Simulation summary

DFT (PBEsol) run on tetragonal FeNi6Pt in P4/mmm, ε_biax = +1.5% in the (001) plane finished: net magnetic moment μ = 0.8 μB/atom
DFT (PBE) run on monoclinic NbO8RuV2 in C2/m finished: net magnetic moment μ = 0.1 μB/atom
HSE06 hybrid DFT run on Ni4TiSiO8 in F-43m, +1.6% uniaxial strain along [001] finished: net magnetic moment μ = 0.6 μB/atom
r2SCAN+rVV10 run on AgFeO2 in Cmcm, +3% uniaxial strain along [100], other dimensions held finished: net magnetic moment μ = 0.0 μB/atom
DFT-LDA run on tetragonal Al2CoRh in P4/mmm, lattice fixed to that of CoNiAl2 finished: net magnetic moment μ = 0.0 μB/atom
DFT (PBEsol) run on trigonal Cr2N3Zr in P-3m1, lattice fixed to that of ZrTi2N3 finished: net magnetic moment μ = 0.8 μB/atom
LDA+U run on orthorhombic FeNa3O4 in Pmn21 finished: net magnetic moment μ = 0.4 μB/atom
DFT-LDA run on monoclinic As2Cl2HfV in P2/m, at 0.5 GPa finished: net magnetic moment μ = 0.0 μB/atom
HSEsol run on stannite Cu2MnS4Sn finished: net magnetic moment μ = 0.6 μB/atom [measured: saturation moment per atom = 0.5875 μB (in a saturating field, 1.4 K, vibrating-sample magnetometry)]
HSEsol run on AsCrS4, nanosheet, biaxial in-plane strain ε = +2.25% (remark: not the ground state) finished: net magnetic moment μ = 0.5 μB/atom
DFT (PBE) run on tetragonal Mn2SeTe in P-4m2 (remark: not the ground state) finished: net magnetic moment μ = 2.4 μB/atom
r2SCAN meta-GGA run on monoclinic CoNa2O4Sn in C2/m, ε_biax = +2% in the (001) plane finished: net magnetic moment μ = 0.4 μB/atom
PBE+U run on monoclinic Gd2O7Si2 in C2/m finished: net magnetic moment μ = 1.3 μB/atom
DFT-LDA run on CaMnN2 in P63/mmc, spins alternating (10-10) planes finished: net magnetic moment μ = 0.0 μB/atom
rev-vdW-DF2 run on Co3Al in P-3m1 finished: net magnetic moment μ = 0.0 μB/atom
DFT (PBE) run on Gd2SeO in R-3m finished: net magnetic moment μ = 0.0 μB/atom
DFT (PBEsol) run on orthorhombic MnRb2Te2 in Ibam, ε_biax = -0.75% in the (001) plane finished: net magnetic moment μ = 1.0 μB/atom
HSE06 hybrid DFT run on Se2V, nanosheet, biaxial in-plane strain ε = +1% finished: net magnetic moment μ = 0.3 μB/atom
DFT (PBE) run on Cr10FeSb6 in P-31m finished: net magnetic moment μ = 0.8 μB/atom
PBE+U run on cubic Mn4O13Sn4 in F-43m finished: net magnetic moment μ = 0.5 μB/atom
WC run on CrSBr, sheet, +2.4% uniaxial strain in its plane, at right angles to a shortest lattice vector finished: net magnetic moment μ = 1.0 μB/atom
DFT (PBE) run on orthorhombic OSeV in Cmmm, -3.6% [100] uniaxial strain finished: net magnetic moment μ = 0.3 μB/atom
DFT (PBE) run on Mn in Im-3m (remark: not the ground state; doubtful) finished: net magnetic moment μ = 0.8 μB/atom
DFT (PBE) run on tetragonal CoMo3 in P4/mmm finished: net magnetic moment μ = 0.5 μB/atom